First-principles data

MnGe (space group P2$_{1}$3) | DFT (LDA) | density of states within about 0.2 eV of the Fermi level: 0.473 states/eV per atom | spin polarisation near the Fermi level: -16.24 % | largest spin moment on one atom: 2.236 μB; vs experimental value: ordered moment = 1.81 μB (B20, for Mn, neutron powder diffraction)
CuCo (space group Cm) | DFT-PBEsol | density of states within about 0.2 eV of the Fermi level: 0.979 states/eV per atom | spin polarisation near the Fermi level: -64.56 % | largest spin moment on one atom: 1.550 μB
Ni$_{7}$Pt (space group C2/m) | DFT-r2SCAN | density of states within about 0.2 eV of the Fermi level: 1.078 states/eV per atom | spin polarisation near the Fermi level: -73.02 % | largest spin moment on one atom: 0.853 μB
WC (space group R3m) | DFT (LDA) | density of states within about 0.2 eV of the Fermi level: 0.427 states/eV per atom | mean Fermi velocity: 4.438 10⁵ m/s
ordered AlP$_{0.5}$As$_{0.5}$ (space group R$\bar{3}$m), -1% (0001) biaxial strain | revPBE | density of states within about 0.2 eV of the Fermi level: 0.308 states/eV per atom | mean Fermi velocity: 7.261 10⁵ m/s | energy relative to the unstrained cell: 1.524 meV/atom | mean in-plane stress, positive in tension: -1.669 GPa
Ga$_{2}$Pb$_{2}$Te$_{5}$ (space group P$\bar{3}$m1) | r2SCAN+rVV10 | density of states within about 0.2 eV of the Fermi level: 0.202 states/eV per atom
CdSn$_{2}$MgS$_{4}$ (space group Cmmm), at p = 6 GPa | DFT-r2SCAN | density of states within about 0.2 eV of the Fermi level: 0.134 states/eV per atom
PdPt3SiGe3 (space group Pm) | DFT-PBEsol | density of states within about 0.2 eV of the Fermi level: 0.272 states/eV per atom
IrMn$_{3}$ (space group P6$_{3}$/mmc), uniaxial strain ε = -1.5% along [1$\bar{1}$00] | PBE+SOC | density of states within about 0.2 eV of the Fermi level: 1.096 states/eV per atom
PtFe$_{7}$ (space group Cmmm), lattice parameters set to Fe$_{7}$Co values | DFT-PBE | density of states within about 0.2 eV of the Fermi level: 0.931 states/eV per atom | spin polarisation near the Fermi level: 23.09 % | largest spin moment on one atom: 2.500 μB
Cr3Si-type V$_{3}$Ge, -4.5% (001) biaxial strain | rev-vdW-DF2 | density of states within about 0.2 eV of the Fermi level: 0.895 states/eV per atom
Co$_{3}$Rh$_{3}$MoTi (space group P4mm), (001) plane strained biaxially by +1.6%, remaining dimensions unchanged | DFT-PBE | density of states within about 0.2 eV of the Fermi level: 0.873 states/eV per atom